compound & space group & case & theory & remark & result & measured \\
\hline
H$_{4}$MgCdO$_{4}$ & C2/m, no. 12 & freestanding sheet, 2L & DFT-PBE & - & calculated lowest direct bandgap 2.537 eV & - \\
GeCSi$_{4}$ & P-1, no. 2 & - & PET-OMAD-S (machine-learned potential) & - & bulk modulus B 109 GPa & - \\
ThPb & R-3m, no. 166 & - & MACE-MPA-0 (machine-learned potential) & - & atomic volume 30.3 Å³/atom & ThPb (I41/amd): volume = 29.15 Å³/atom (diffraction) \\
zinc-blende InBi & - & (110) facet, 14.5 Å thick film & PW91 & doubtful: it includes the strain energy of another functional's geometry & surface formation energy 0.29 J/m^2 & - \\
L10 NiCu & - & (110) facet, 3.5 Å thick film & DFT-r2SCAN & doubtful: it includes the strain energy of another functional's geometry & surface formation energy 2.05 J/m^2 & - \\
Sb$_{2}$SeTe$_{2}$ & R3m, no. 160 & - & PBE0@PBE & - & calculated bandgap 0.61 eV & Sb2SeTe2 (alloy, R-3m): band gap = 0.42 eV (98 K, FTIR) \\
Ag$_{3}$In$_{3}$Sn$_{2}$ & P3m1, no. 156 & Zn substitutional on In (next to 9 In and 3 Sn), 1/12 substitution & PET-OMat-S (machine-learned potential) & - & energy of substitution 0.32 eV & - \\
HgZnS$_{2}$ & P6$_{3}$mc, no. 186 & (10-10) facet, 6.8 Å thick film & DFT-r2SCAN & - & E$_{vac}$ − E$_{VBM}$ 5.74 eV & - \\